Simulation summary

DFT (PBE) run on orthorhombic Ti3Pd3Ga2B (#38) (remark: doubtful: it includes the strain energy of another functional's geometry) finished: formation energy = -0.47 eV per atom
r2SCAN meta-GGA run on wurtzite MgSe (P63mc) finished: bulk modulus = 50 GPa [experimental value: MgSe (Fm-3m): bulk modulus = 62.8 GPa (powder, energy-dispersive X-ray diffraction under pressure)]
DFT (PBE) run on Ta4SeTe, nanosheet finished: lattice constant a = 3.418 Å, mean distance to the nearest neighbour = 2.820 Å, height between the outermost atoms = 7.558 Å, shortest distance from Se to its first shell of neighbours = 2.714 Å, longest distance from Se to its first shell of neighbours = 2.850 Å
PET-OMat-S (machine-learned potential) run on hexagonal Ag7Mg (#187) (remark: without LO-TO splitting) finished: highest zone-center phonon frequency = 208 cm⁻¹
r2SCAN meta-GGA run on cubic PbCaFeBiO6 (#216) (remark: doubtful) finished: volume = 13.2 Å³ per atom
PBE+D3(BJ) run on triclinic SiO2 (#1) finished: computed band gap = 5.73 eV [experimental value: SiO2 (amorphous, fused silica): band gap = 9.0 eV (298 K)]
HSE06@PBE run on MoSSe, nanosheet, in-plane strain: +2%, biaxial (remark: doubtful) finished: electron affinity = 4.39 eV
MACE-MPA-0 (machine-learned potential) run on trigonal MoTa3Co8 (#156) finished: shear modulus (Hill average) = 77.85 GPa, Young's modulus (Hill average) = 209.0 GPa, elastic constant C11 = 338.6 GPa, elastic constant C12 = 166.9 GPa, elastic constant C13 = 162.0 GPa, elastic constant C33 = 330.3 GPa
rev-vdW-DF2 run on rhombohedral PbTiS3 (#160), +3% uniaxial deformation along [11-20], cell otherwise fixed finished: mean distance to the nearest neighbour = 2.535 Å, shortest distance from Pb to its first shell of neighbours = 2.640 Å, longest distance from Pb to its first shell of neighbours = 2.649 Å
WC run on tetragonal PbTiO3, at 5 gigapascals finished: computed smallest direct gap = 1.763 eV
GW (G₀W₀@PBE) run on Ga2TeSe (R3m) finished: computed smallest direct gap = 0.814 eV [experimental value: GaTe0.5Se0.5 (alloy, monoclinic, C2/m): band gap = 1.8 eV (nanostructure, photoluminescence)]
SevenNet-l3i5 (machine-learned potential) run on AuCuPtSn (F-43m) finished: elastic constant C11 = 92.98 GPa, elastic constant C12 = 126.2 GPa, elastic constant C44 = 13.19 GPa